Calculated properties

ScPdAuZn (F-43m) by r2SCAN meta-GGA => cell volume per atom 16.5 Å³/atom
Sr₂GeO₄ (strontium orthogermanate) (I4/mmm) by SevenNet-l3i5 (machine-learned potential) => cell volume per atom 13.5 Å³/atom
tin silicide SnSi₃ (P-6m2) by GGA-PBEsol => cell volume per atom 23.2 Å³/atom
tin mercury zinc telluride SnHg₂ZnTe₄ (R3m) by DFT-LDA => cell volume per atom 34.3 Å³/atom
Zr4SiSn (I422) by PET-OMat-S (machine-learned potential) => cell volume per atom 21.3 Å³/atom
SrSn4 (I4/mmm) by r2SCAN+rVV10 => cell volume per atom 31.0 Å³/atom; vs measured: SrSn4 (Cmcm): volume = 28.32 Å³/atom (293 K, diffraction)
strontium zinc phosphide SrZn₂P₂ (I4/mmm) by SOGGA11 => cell volume per atom 21.3 Å³/atom
beryllium zinc oxide BeZn₃O₄ (I-42m), pressurized to 5 GPa by SevenNet-0 (machine-learned potential) => cell volume per atom 10.4 Å³/atom
YTaO₄ (yttrium tantalate) (C2/m) by PET-OMat-S+D3(BJ) (machine-learned potential) => cell volume per atom 15.3 Å³/atom; vs measured: YTaO4 (P2/c): volume = 12.22 Å³/atom (diffraction)
niobium nickel silicide NbNi₂Si₂ (I4/mmm) by HSE06 hybrid DFT => cell volume per atom 12.7 Å³/atom
ZrMoN (Pmn21) by r2SCAN+SOC => cell volume per atom 13.8 Å³/atom
stannite-type Cu₂HgSe₄Sn by r2SCAN meta-GGA => cell volume per atom 24.7 Å³/atom; vs measured: volume = 24.25 Å³/atom (diffraction)
rutile vanadium dioxide (P4₂/mnm), under uniaxial strain of -1% in the [110] direction by PET-OMat-S (machine-learned potential) (remark: doubtful: it relaxed to a cell whose proportions differ from the given one's by over 8%) => cell volume per atom 10.2 Å³/atom; vs measured: unstrained VO2 (P42/mnm): volume = 9.77 Å³/atom (diffraction)
Nb2Ti2CN2 (Imm2) by HSE06 hybrid DFT => cell volume per atom 11.4 Å³/atom
SeTe₃Zn₄ (Cm) by Stillinger-Weber (force field) => cell volume per atom 35.1 Å³/atom
BGaNP (P3m1), pressurized to 4 GPa by GGA-PBEsol => cell volume per atom 11.4 Å³/atom
BaTiF₆ (barium hexafluorotitanate) (R-3m) by r2SCAN meta-GGA => cell volume per atom 14.3 Å³/atom
GeLu₂MgO₆ (R3), (0001) in-plane biaxial strain of +2.4% by r2SCAN meta-GGA => cell volume per atom 11.4 Å³/atom
RhCu₂Ga intermetallic (P4/mmm) by HSE06 hybrid DFT => cell volume per atom 12.9 Å³/atom
MoNi2 (P6/mmm) by PET-OMAD-S (machine-learned potential) => cell volume per atom 11.9 Å³/atom
magnesium beryllium zinc sulfide MgBe₂ZnS₄ (P-42m), (001) in-plane biaxial strain of +2% by SevenNet-0 (machine-learned potential) => cell volume per atom 18.2 Å³/atom
Br₃Te (Cm) by r2SCAN+D3(BJ) => cell volume per atom 34.4 Å³/atom
magnesium bismuth iodide Mg₃BiI₃ (Pm) by GGA-PBEsol => cell volume per atom 39.8 Å³/atom
Mo₂Cr₃Fe intermetallic (R-3m), pressurized to 12 GPa by HSE06 hybrid DFT => cell volume per atom 11.9 Å³/atom